Calculated properties

Task: estimate the PBEsol result for rock-salt SnTe [Fm-3m].
Answer: bulk modulus K 48 GPa
Experimentally, SnTe (Fm-3m) has a bulk modulus of 44.7 GPa (cubic, single crystal, 150 K, from single-crystal elastic constants).

Task: estimate the SCAN result for Ca2NH [R-3m].
Answer: calculated band gap 2.28 eV

Q: What does rSCAN give for B1 potassium fluoride (10 GPa)?
A: The V/N is 15.6 Å^3/atom.
Experiment gives KF (Fm-3m) at ambient pressure a volume of 19.11 Å³/atom (diffraction).

Q: What does PET-OMAD-S (machine-learned potential) give for L12 Pd3Lu?
A: The V/N is 16.3 Å^3/atom.
When it is measured, the volume is 16.43 Å³/atom (diffraction).

Q: What does revPBE+D3(BJ) give for ordered RbBr0.5Cl0.5 [P4/mmm]?
A: The RbCl–RbBr mixing energy (Fm-3m endmembers as reference) is 9.077 meV/atom.

Task: estimate the GW (G₀W₀@PBE) result for Ge3Si [P-4m2] (+1.5% uniaxial strain along [001]).
Answer: calculated band gap 0.63 eV

Q: What does LDA give for Li3Ga2 [R-3m]?
A: The electronic DOS in a window of about ±0.2 eV centered on the Fermi energy is 0.186 states/eV per atom.

Q: What does PBEsol give for Al6P5N [P31m]?
A: The total (electronic + ionic) dielectric constant is 11.4.